Calculated properties

Task: estimate the PBE+U result for Bi2FeAlO6 in C2/m.
Answer: density of states within about 0.2 eV of the Fermi level 0.027 states/eV per atom and spin polarisation near the Fermi level 37.91 %

Q: What does r²SCAN give for CaPd2Ge2 in I4/mmm (+3% biaxial strain in the (001) plane)?
A: The density of states within about 0.2 eV of the Fermi level is 0.501 states/eV per atom, the energy relative to the unstrained cell is 8.040 meV/atom and the mean in-plane stress, positive in tension is 2.459 GPa.

Task: estimate the LDA result for Co$_5$Cu in P$\bar{6}$2m (uniaxial [1$\bar{1}$00] strain of +2.4%).
Answer: density of states within about 0.2 eV of the Fermi level 0.837 states/eV per atom, spin polarisation near the Fermi level -60.05 % and largest spin moment on one atom 1.546 μB

Task: estimate the GGA-PBEsol result for Sn$_4$C$_3$Ge in P3m1 (+1.5% biaxial strain parallel to (11$\bar{2}$0)).
Answer: density of states within about 0.2 eV of the Fermi level 0.272 states/eV per atom, energy relative to the unstrained cell 4.557 meV/atom and mean in-plane stress, positive in tension 2.823 GPa

Q: What does GGA-PBEsol give for platinum silicide (PtSi) in F$\bar{4}$3m (pressure: 12 GPa)?
A: The density of states within about 0.2 eV of the Fermi level is 0.383 states/eV per atom and the mean Fermi velocity is 9.833 10⁵ m/s.

Task: estimate the SCAN result for TiAl$_3$N$_4$ in Pm$\bar{3}$m (lattice fixed to that of TiGa$_3$N$_4$).
Answer: density of states within about 0.2 eV of the Fermi level 0.215 states/eV per atom, spin polarisation near the Fermi level 18.78 % and largest spin moment on one atom 0.328 μB

Task: estimate the GGA-PBE result for B1 zinc telluride.
Answer: density of states within about 0.2 eV of the Fermi level 0.509 states/eV per atom, mean Fermi velocity 6.168 10⁵ m/s, shear modulus (Hill average) 20.62 GPa, Young's modulus (Hill average) 55.03 GPa, elastic constant C11 91.27 GPa and elastic constant C12 37.29 GPa
Measurements on ZnTe (F-43m) find a shear modulus of 23.4 GPa. Measurements on ZnTe (zincblende, F-43m) find a Young's modulus of 64 GPa (isotropic polycrystal average).

Task: estimate the r²SCAN result for Au3CuSn4 in P2/m (-3% uniaxial strain along [001]).
Answer: density of states within about 0.2 eV of the Fermi level 0.307 states/eV per atom, energy relative to the unstrained cell 4.301 meV/atom and uniaxial stress, positive in tension -2.191 GPa

Task: estimate the rSCAN result for TaWS$_2$Se$_2$ in P3m1.
Answer: density of states within about 0.2 eV of the Fermi level 0.407 states/eV per atom

Task: estimate the LAK result for Pt$_3$Zn$_3$AlSn in Amm2.
Answer: density of states within about 0.2 eV of the Fermi level 0.270 states/eV per atom

Q: What does r²SCAN give for LaNi$_4$Zn in P$\bar{6}$m2?
A: The density of states within about 0.2 eV of the Fermi level is 0.686 states/eV per atom.

Q: What does GGA-PBEsol give for an atomically thin sheet of ZrTiSnTe$_6$?
A: The density of states within about 0.2 eV of the Fermi level is 0.436 states/eV per atom.

Q: What does GGA-PBEsol give for Ga$_3$Zn in Pm$\bar{3}$m?
A: The density of states within about 0.2 eV of the Fermi level is 0.317 states/eV per atom and the mean Fermi velocity is 15.45 10⁵ m/s.

Task: estimate the WC result for CrZrHfN$_3$ in I4mm.
Answer: density of states within about 0.2 eV of the Fermi level 0.355 states/eV per atom, spin polarisation near the Fermi level 6.02 % and largest spin moment on one atom 2.410 μB

Task: estimate the revTPSS result for SnTaTe$_4$ in P$\bar{6}$m2.
Answer: density of states within about 0.2 eV of the Fermi level 0.825 states/eV per atom

Task: estimate the GGA-PBE result for CrB-type calcium monosilicide (pressure: 6 GPa).
Answer: density of states within about 0.2 eV of the Fermi level 0.443 states/eV per atom